Calculations on ordered In0.4Ga0.6N (space group I-4m2) with HSE06 yield a computed band gap of 1.57 eV. In the lab, In0.4Ga0.6N (alloy, P63mc) shows a band gap of 2.05 eV (film, optical transmission). Calculations on H2 O2 S1 Sc2 Se1 (space group Pm) with HSE06 yield a computed band gap of 2.73 eV. Calculations on Au1 S2 Sc1 (space group P3m1) with r²SCAN yield a computed band gap of 1.49 eV. With HSEsol, we obtain for AlBN2 (space group P3m1) (+1% biaxial strain in the (0001) plane, other dimensions held) a computed band gap of 5.54 eV. Calculations on Ag2HgSiS2Se2 (space group Fmm2) with LDA (remark: doubtful: the gap is so narrow that the bands may be crossed or inverted) yield a computed band gap of 0.09 eV. Calculations on Ag1 Ge1 Sb1 (space group P6_3mc) with HISS (remark: doubtful: it relaxed to a cell whose proportions differ from the given one's by over 8%) yield a computed band gap of 0.00 eV. With mTASK, we obtain for B2 Fe2 In1 (space group Cmmm) a computed band gap of 0.00 eV. With rVV10, we obtain for ZrHf2S2Se4 (space group P-3m1) a computed band gap of 0.31 eV. Calculations on ordered CdBeS1.5Se0.5 (space group R3m) (-0.5% uniaxial strain along [1-100]) with sX-LDA yield a computed band gap of 2.20 eV. With r²SCAN+D4, we obtain for ordered Mg0.5Cd0.5Se (space group P-4m2) (+1.5% biaxial strain in the (100) plane, other dimensions held) a computed band gap of 1.80 eV. Calculations on ordered Hg0.75Zn0.25S0.25Te0.75 (space group R3m) (+2.4% biaxial strain in the (11-20) plane, other dimensions held) with mBJ yield a computed band gap of 0.53 eV. With HSE06, we obtain for Hf1 Se2 (space group R-3m) (on the lattice of TiSe2) a computed band gap of 0.00 eV. In the lab, unstrained Hf1 Se2 (1T) shows a band gap of 1.1 eV (indirect). With HSE06, we obtain for ordered ZnS0.5Se0.5 (space group P3m1) a computed band gap of 2.68 eV. Calculations on Rb3AgI4 (space group Cmmm) (on the lattice of Rb3InI4) with r²SCAN yield a computed band gap of 3.00 eV. Calculations on RuAl2 (space group I4/mmm) (-2.25% uniaxial strain along [110], other dimensions held) with TASK yield a computed band gap of 0.00 eV. In experiments on unstrained RuAl2 (Fddd), the band gap is 0.3 eV (polycrystal, 95% dense, Arrhenius fit of resistivity above 500 K). With HSE06, we obtain for Br2 F4 Ge1 Rb2 (space group I4/mmm) a computed band gap of 5.36 eV.